First-principles data

1. orthorhombic Bi2 Na2 O3 S1 (space group Imm2): PBE+D3(BJ) formation energy -1.19 eV per atom
2. high quartz (silica): PBE+D3 (remark: doubtful: it includes the strain energy of another functional's geometry) formation energy -2.87 eV per atom [experimental value: SiO2 (phase not stated): formation enthalpy -3.138 eV/atom (298 K)]
3. Mg2LiPd (space group Fm-3m): PBE formation energy -0.47 eV per atom
4. monoclinic ordered Ta0.5Nb0.5Bi (space group Cm): r2SCAN+SOC formation energy 0.44 eV per atom
5. rhombohedral As1 Ga2 In2 Sb3 (space group R3m): PBEsol formation energy -0.12 eV per atom
6. Al3PAs2 (space group C2221): PBE formation energy -0.53 eV per atom
7. Cs2LiBiCl6 (space group P4/mmm): PBE formation energy -1.73 eV per atom
8. monoclinic As2 Nb3 P2 Ta1 (space group Cm): TPSS (remark: doubtful: it includes the strain energy of another functional's geometry) formation energy -0.82 eV per atom
9. tetragonal ordered Ge0.75Sn0.25 (space group P-4m2): PBEsol formation energy 0.04 eV per atom
10. hexagonal Mo1 Re1 Se4 (space group P-6m2): rev-vdW-DF2 formation energy -0.38 eV per atom
11. ScIn3N4 (space group P3m1): SevenNet-l3i5+D3(BJ) (machine-learned potential) formation energy -0.45 eV per atom
12. orthorhombic Ge1 O8 Si2 Zr1 (space group Imm2): MACE-MPA-0 (machine-learned potential) formation energy -2.57 eV per atom
13. orthorhombic S3 Se1 Sn1 W1 (space group Ima2): r2SCAN formation energy -0.46 eV per atom
14. trigonal ordered Hf0.5Zr0.5O (space group P321): PBE (remark: doubtful: it includes the strain energy of another functional's geometry) formation energy -2.64 eV per atom
15. SnGeSeS3 (space group P1): PET-MAD-S 1.6 (machine-learned potential) formation energy -0.42 eV per atom
16. trigonal Ge1 S1 Se1 (space group P3m1): PET-MAD-S 1.6+D3(BJ) (machine-learned potential) formation energy -0.26 eV per atom
17. monoclinic Bi2 S3 Sb2 Te3 (space group Cm): r2SCAN+D4 (remark: doubtful: it includes the strain energy of another functional's geometry) formation energy -0.26 eV per atom
18. orthorhombic K1 S1 Se1 Ti1 (space group Pmm2): PET-OMat-S (machine-learned potential) formation energy -1.07 eV per atom
19. Pt3S2Se4 (space group P3m1): r2SCAN+D3(BJ)-ATM (remark: doubtful: it relaxed to a cell whose proportions differ from the given one's by over 8%) formation energy -0.47 eV per atom
20. orthorhombic Ca1 Cd1 Sn2 (space group Amm2): PBE formation energy -0.26 eV per atom
21. Cd2HfGeO6 (space group R3): PBE+rVV10L (remark: doubtful: it includes the strain energy of another functional's geometry) formation energy -2.02 eV per atom
22. orthorhombic Fe2 Mn1 Ni9 (space group Cmmm): PET-OMat-S (machine-learned potential) formation energy -0.10 eV per atom
23. B2 YZn (space group Pm-3m): PBEsol formation energy -0.36 eV per atom [experimental value: formation enthalpy -89.79 kJ/mol (powder, 298 K, zinc vapour pressure by dew point)]
24. hexagonal tantalum diboride (space group P63/mmc): MACE-MPA-0 (machine-learned potential) formation energy -0.68 eV per atom [experimental value: TaB2 (hexagonal, P6/mmm): formation enthalpy -209.2 kJ/mol (298 K)]